Compound, Symmetry, System, Functional, Volume [Å³ per atom], expt.
Ba3Bi2O8, C2/c, no spin, r2SCAN, 18, -
defect chalcopyrite mercury gallium sulfide, I-4, -, r2SCAN, 23, volume = 22.21 Å³/atom (diffraction)
spinel Li2NiMn3O8, -, -, r2SCAN, 10, -
MgZrBi, P4/nmm, -, r²SCAN+rVV10, 24, -
Pb2OsO6, Fm-3m, -, r2SCAN, 14, -
Sc15VReRu8Pt7, R3m, -, PBEsol, 16, -
Mo17FeSi36, P4/mmm, -, r2SCAN, 13, -
ordered Pd2In0.5Al0.5, P21/m, -, r²SCAN+rVV10, 15, -